Computed values

TiW2Mn2 (#166) by r2SCAN meta-GGA -> max. atomic moment 2.75 μ_B, saturation magnetic polarisation Js 0.00 T, abs(P(EF)) 0.00 %, FM stabilisation energy against the most favourable competing order -92 meV per magnetic atom
EuTiCr3As5 (#186) by r2SCAN meta-GGA -> max. atomic moment 6.80 μ_B, saturation magnetic polarisation Js 0.60 T, abs(P(EF)) 30 %, FM stabilisation energy against the most favourable competing order -43 meV per magnetic atom
ZrNbFe4 (#216) by r2SCAN+rVV10 -> max. atomic moment 2.47 μ_B, saturation magnetic polarisation Js 1.03 T, abs(P(EF)) 24 %, FM stabilisation energy against the most favourable competing order 66 meV per magnetic atom
Na2FeIrO6 (#14) by r2SCAN+U (remark: the magnetic order is undecided) -> max. atomic moment 3.79 μ_B, saturation magnetic polarisation Js 0.00 T, abs(P(EF)) 0.00 %, FM stabilisation energy against the most favourable competing order 0.0 meV per magnetic atom
ZnFeScO4 (#91) by r2SCAN+U -> max. atomic moment 4.01 μ_B, saturation magnetic polarisation Js 0.00 T, FM stabilisation energy against the most favourable competing order -5.9 meV per magnetic atom
Ni2Ga2O5 (#8) by r2SCAN+U -> max. atomic moment 1.68 μ_B, saturation magnetic polarisation Js 0.00 T, FM stabilisation energy against the most favourable competing order -43 meV per magnetic atom
Lu3Co13B2 (Cmmm) by r2SCAN meta-GGA (remark: the magnetic order is undecided) -> max. atomic moment 1.91 μ_B, saturation magnetic polarisation Js 0.00 T, abs(P(EF)) 0.00 %, FM stabilisation energy against the most favourable competing order -3 meV per magnetic atom
Zn2InO4 (Fd-3m) by r2SCAN meta-GGA -> max. atomic moment 0.21 μ_B, saturation magnetic polarisation Js 0.14 T, abs(P(EF)) 100 %, FM stabilisation energy against the most favourable competing order 20 meV per magnetic atom
TiMnSn4 (P6222) by r2SCAN meta-GGA -> max. atomic moment 3.66 μ_B, saturation magnetic polarisation Js 0.27 T, abs(P(EF)) 12 %, FM stabilisation energy against the most favourable competing order 46 meV per magnetic atom
FeO (#15) by r2SCAN+U -> max. atomic moment 3.35 μ_B, saturation magnetic polarisation Js 0.00 T, FM stabilisation energy against the most favourable competing order -59.9 meV per magnetic atom; vs expt.: FeO (Fm-3m): ordered moment 4.03 μB (for Fe, for the composition Fe₀.₉₉O, at 8 K, by neutron diffraction, on a powder)
Fe2Pd3CuAl6 (#164) by r2SCAN meta-GGA -> max. atomic moment 1.90 μ_B, saturation magnetic polarisation Js 0.00 T, abs(P(EF)) 0.00 %, FM stabilisation energy against the most favourable competing order -60 meV per magnetic atom
VSb2Se7 (P-1) by r2SCAN+rVV10 (remark: the magnetic order is undecided) -> max. atomic moment 1.86 μ_B, saturation magnetic polarisation Js 0.09 T, FM stabilisation energy against the most favourable competing order 0.0 meV per magnetic atom
V3NiSb5 (#2) by r2SCAN+rVV10 -> max. atomic moment 2.10 μ_B, saturation magnetic polarisation Js 0.00 T, abs(P(EF)) 0.00 %
BaAg2MnO6 (#12) by r2SCAN meta-GGA -> max. atomic moment 2.45 μ_B, saturation magnetic polarisation Js 0.00 T, FM stabilisation energy against the most favourable competing order -4 meV per magnetic atom
La2Co3 (#64) by r2SCAN meta-GGA -> max. atomic moment 1.64 μ_B, saturation magnetic polarisation Js 0.00 T, abs(P(EF)) 0.00 %, FM stabilisation energy against the most favourable competing order -34 meV per magnetic atom; vs expt.: ordered moment 0.35 μB (powder, for Co, neutron diffraction)
SrYO2 (#11) by r2SCAN meta-GGA (remark: the magnetic order is undecided) -> max. atomic moment 0.07 μ_B, saturation magnetic polarisation Js 0.00 T, abs(P(EF)) 24 %
Mg2Fe2Se5 (#13) by r2SCAN+rVV10 -> max. atomic moment 3.21 μ_B, saturation magnetic polarisation Js 0.00 T, abs(P(EF)) 0.00 %, FM stabilisation energy against the most favourable competing order -381 meV per magnetic atom
Mn2GaAl (#139) by r2SCAN meta-GGA -> max. atomic moment 3.32 μ_B, saturation magnetic polarisation Js 0.00 T, abs(P(EF)) 0.00 %, FM stabilisation energy against the most favourable competing order -47 meV per magnetic atom
Ba2NiSeO6 (#186) by r2SCAN+U -> max. atomic moment 1.66 μ_B, saturation magnetic polarisation Js 0.00 T, FM stabilisation energy against the most favourable competing order -8 meV per magnetic atom
MoF5 (#12) by r2SCAN+U+rVV10 -> max. atomic moment 0.49 μ_B, saturation magnetic polarisation Js 0.00 T, FM stabilisation energy against the most favourable competing order -16 meV per magnetic atom
CaIr2O5 (#136) by r2SCAN meta-GGA -> max. atomic moment 0.40 μ_B, saturation magnetic polarisation Js 0.22 T, abs(P(EF)) 35 %, FM stabilisation energy against the most favourable competing order 4.1 meV per magnetic atom
Heusler Fe2VGe by DFT (PBEsol) -> max. atomic moment 0.88 μ_B, saturation magnetic polarisation Js 0.00 T, abs(P(EF)) 0.00 %, FM stabilisation energy against the most favourable competing order -23 meV per magnetic atom
Sr5MnO6 (Pca21) by r2SCAN meta-GGA -> max. atomic moment 3.62 μ_B, saturation magnetic polarisation Js 0.00 T, FM stabilisation energy against the most favourable competing order -70 meV per magnetic atom
Mo3N4 (#162) by r2SCAN meta-GGA -> max. atomic moment 1.09 μ_B, saturation magnetic polarisation Js 0.00 T, abs(P(EF)) 0.00 %, FM stabilisation energy against the most favourable competing order -110 meV per magnetic atom